Q: What does MACE-MPA-0 (machine-learned potential) give for ZrTaV2Si4 (Pmmm) (remark: without LO-TO splitting)?
A: The highest phonon wavenumber at q = 0 (without LO–TO splitting) is 363 1/cm.

Task: estimate the PET-OMat-S (machine-learned potential) result for Sc$_{2}$MnSiN$_{4}$ (P$\bar{6}$m2) (remark: without LO-TO splitting).
Answer: highest phonon wavenumber at q = 0 (without LO–TO splitting) 661 1/cm

Task: estimate the SevenNet-0 (machine-learned potential) result for FeNi3Si2 (P-3m1) (remark: without LO-TO splitting).
Answer: highest phonon wavenumber at q = 0 (without LO–TO splitting) 343 1/cm

Q: What does SevenNet-l3i5 (machine-learned potential) give for rorisite (CaFCl) (P4/nmm) (remark: without LO-TO splitting)?
A: The highest phonon wavenumber at q = 0 (without LO–TO splitting) is 326 1/cm.

Task: estimate the PET-MAD-S 1.6 (machine-learned potential) result for SnSi9 (I-4m2) (+1% uniaxial strain along [001]) (remark: without LO-TO splitting).
Answer: highest phonon wavenumber at q = 0 (without LO–TO splitting) 496 1/cm

Task: estimate the GFN1-xTB (tight binding) result for GeSi$_{3}$ (C2/m) (remark: without LO-TO splitting).
Answer: highest phonon wavenumber at q = 0 (without LO–TO splitting) 442 1/cm
Experimentally, Si0.75Ge0.25 (diamond-type random alloy, Fd-3m) has a highest zone-centre phonon of 502 cm⁻¹ (film, 300 K, Raman scattering).

Task: estimate the PBE result for H$_{4}$NF (P6$_{3}$mc) (remark: without LO-TO splitting).
Answer: highest phonon wavenumber at q = 0 (without LO–TO splitting) 3125 1/cm
As measured, H4NF (P63mc) has a highest zone-centre phonon of 2876 cm⁻¹ (powder, Raman spectroscopy).

Task: estimate the SevenNet-l3i5 (machine-learned potential) result for Zn$_{2}$HfSnO$_{6}$ (R3) (remark: without LO-TO splitting).
Answer: highest phonon wavenumber at q = 0 (without LO–TO splitting) 698 1/cm

Task: estimate the PET-OMat-S (machine-learned potential) result for MnNiZn2Te4 (Pmm2) (remark: without LO-TO splitting).
Answer: highest phonon wavenumber at q = 0 (without LO–TO splitting) 203 1/cm

Q: What does PBEsol give for rutile-type vanadium(II) fluoride (+1% (001) biaxial strain, out-of-plane dimension fixed) (remark: without LO-TO splitting)?
A: The highest phonon wavenumber at q = 0 (without LO–TO splitting) is 452 1/cm.

Task: estimate the PET-OMat-S (machine-learned potential) result for Zn2Hg6SeSTe6 (R3m) (remark: without LO-TO splitting).
Answer: highest phonon wavenumber at q = 0 (without LO–TO splitting) 243 1/cm

Q: What does SevenNet-l3i5 (machine-learned potential) give for Mg$_{3}$Al$_{2}$S$_{6}$ (R3) (remark: without LO-TO splitting)?
A: The highest phonon wavenumber at q = 0 (without LO–TO splitting) is 418 1/cm.